Calculated properties

ScBiS$_3$ (R3c, no. 161), biaxial ε$_∥$ = +2%, (0001) plane / r2SCAN+rVV10 / hole mass (harmonic mean over directions) 1.021 m_e
TiPtGe (P2$_1$/m, no. 11) / HISS+SOC / calculated band gap 0.00 eV
VSn$_4$ (I$\bar{4}$2m, no. 121), uniaxial strain ∥ [100]: +2%, transverse dimensions constant / PBEsol+DMFT / largest lasting moment of a d shell in the paramagnet 0.996 μB / largest instantaneous moment of a d shell 2.168 μB / mass enhancement of the quasiparticles 1.737
TiNbMo$_2$O$_6$ (R3, no. 146) / PET-OMat-S (machine-learned potential) (remark: doubtful: it relaxed to a cell whose proportions differ from the given one's by over 8%) / bulk modulus 192 GPa
Ni$_2$AuZn (P4/mmm, no. 123), P = 2.5 GPa / LDA / density of states within about 0.2 eV of the Fermi level 1.006 states/eV per atom / mean Fermi velocity 2.678 10⁵ m/s / spin polarisation near the Fermi level -25.98 % / largest spin moment on one atom 0.184 μB
Re$_5$Fe (Cmmm, no. 65) / PBEsol / elastic Debye temperature 413.3 K
ordered Mg$_{0.5}$Zn$_{0.5}$O (C2/m, no. 12), ε$_{biax}$ = +3% in the (001) plane, all other strains zero / PBEsol / calculated smallest direct gap 1.782 eV [experimental value: Mg0.5Zn0.5O (alloy, P63mc): band gap 4.5 eV (film)]
LaCoGa$_6$ (P4/mmm, no. 123) / PBEsol / formation energy -0.46 eV per atom